HSE06 on r2SCAN geometries gives a Zn atom (bonded to 4 O; 3.92 Å from the defect) at an O vacancy (charge 0; the missing O was bonded to 1 In and 3 Zn; nearest metals Zn at 1.5 Å, Zn at 1.7 Å, Zn at 1.8 Å, In at 2.3 Å and Zn at 3.3 Å) in amorphous In-Ga-Zn oxide (In:Ga:Zn = 1:1:4) (remark: such values missed their lab check; a learned potential made the glass) a ⁶⁷Zn quadrupole coupling constant (C_Q) of 18.3 MHz.
B2GP-PLYP-D3(BJ)//ωB97X-D3(BJ) gives the gas-phase dissociative ionization e⁻ + SiMe3(CH2tBu) → SiMe3 + CH2tBu⁺ (rearranged) + 2 e⁻ (remark: not checked against measurements) a reaction threshold energy from thermochemistry at 0 K of 10.15 eV.
DD-r2SCAN predicts that the point defect Ru_Al in sapphire (Al₂O₃) (total magnetic moment 1 μB for q = -4 and 0 μB for q = -5) (remark: one charge is never the lowest (negative U); an unsure charge correction; such values missed their lab check) has an emission linewidth at 0 K for hole capture by the -5 charge state of 0.69 eV.
RPBE on r2SCAN geometries gives shear displacement of 1/2[11̄0] across the (111) slip plane in NiSi₂ (Fm3̄m, #225) (glide between the more closely spaced pair of atomic layers, 0.78 Å apart) (remark: not checked against measurements) an unstable stacking energy, atoms relaxed only perpendicular to the fault plane of 1924 mJ/m².
r2SCAN on r2SCAN+rVV10 geometries predicts that an I atom (bonded to Zr, and to Cu of the surface; one of 2 alike) of intact adsorbed ZrI4 on bare Cu(111) surface (adsorbate coverage of 1.14 per nm²) has a ground-state Bader charge of I of -0.47 e, an I Bader charge (core-hole state, incl. hole charge) of -0.01 e and a screening electrons gained by the adsorbate with the core hole (Bader count, which overstates charge transfer) of 0.74.
r2SCAN ΔSCF gives a Zn atom (neighbours O at 1.87, 1.88 and 1.92 Å; nearest metal In at 3.02 Å; 2.2 Å from the defect) at an O vacancy (charge +2; the missing O was bonded to 1 In, 1 Ga and 1 Zn; nearest metals In at 2.2 Å, Zn at 2.2 Å, Ga at 2.8 Å, Zn at 3.1 Å and In at 3.5 Å) in a-InGaZnO₄ at a low density of 5.24 g/cm³ (remark: not checked against measurements; a learned potential made the glass; includes a lasting rearrangement of the glass; without the cell's charged background, about 0.2 eV higher per unit of positive charge) a Zn 2p XPS binding energy shift vs. the mean over Zn atoms in the defect-free film of 0.77 eV.
HSE06 (partly with r2SCAN force constants) + Boltzmann transport (3- and 4-phonon and isotope scattering) predicts that ZnSe (remark: only informally compared with measurements) has a κ_L at 200 K of 28.4 W/m·K, a κ_L at 300 K of 17.5 W/m·K, a κ_L at 400 K of 12.5 W/m·K and a κ_L at 600 K of 7.54 W/m·K. Experiment gives ZnSe (F-43m) a thermal conductivity of 19 W/(m K) (300 K).
r2SCAN-D4/SMD//B3LYP-D4 predicts that the aqueous cleavage of the Ge-H bond of GeH(GeH3)2-H (a cluster model of germanium) by water (3 further explicit waters, in pure water, direct path with no adduct) (remark: this method missed its lab check; ωB97M-V's barriers for Ge and SiGe are far above those from measured etch rates) has a ΔG‡(25 °C, largest rise from reactants or any earlier minimum) of 167.4 kJ/mol and a base-10 logarithm of the per-bond Eyring rate (s⁻¹) in neat water at 25 °C of -16.5.